r²SCAN+rVV10 gives CaSb2 in Cmcm a theoretical E_gap with SO coupling of 0.00 eV. Experimentally, CaSb2 (P21/m) has a band gap of 0 eV (a metal, no gap).
r2SCAN predicts that Sc2NiAu in P4/mmm has a theoretical E_gap with SO coupling of 0.00 eV.
r2SCAN gives Ba2Au6GaGe in Immm a theoretical E_gap with SO coupling of 0.00 eV.
r2SCAN predicts that Ca2Pt4GaAl3 in P-4m2 has a theoretical E_gap with SO coupling of 0.00 eV.
r2SCAN gives U6CN5 in C2/m a theoretical E_gap with SO coupling of 0.00 eV.
HSE06 gives CuMg30NbO32 in P4/mmm a theoretical E_gap with SO coupling of 1.76 eV.
r2SCAN predicts that LiPa2O5 in C2/c has a theoretical E_gap with SO coupling of 0.00 eV.
r2SCAN predicts that MnPt2Cu in I4/mmm has a theoretical E_gap with SO coupling of 0.00 eV.
HSE06 predicts that NiPdTaTe3 in P21/m has a theoretical E_gap with SO coupling of 0.00 eV.
r2SCAN predicts that Cs2ScTe3O12 in R-3m has a theoretical E_gap with SO coupling of 0.00 eV.
r2SCAN gives LaMgIr in Pnma a theoretical E_gap with SO coupling of 0.00 eV.
HSE06 gives PtAsBr in P42/mmc a theoretical E_gap with SO coupling of 0.00 eV.
HSE06 predicts that TiTaS3 in P21/m has a theoretical E_gap with SO coupling of 0.00 eV.
HSE06 predicts that Sc6TeSe2S3 in C2/m has a theoretical E_gap with SO coupling of 0.00 eV.
r2SCAN predicts that ScHfSn in P4/nmm has a theoretical E_gap with SO coupling of 0.00 eV.
r2SCAN gives Li3Np2ZrS6 in C2/m a theoretical E_gap with SO coupling of 0.00 eV.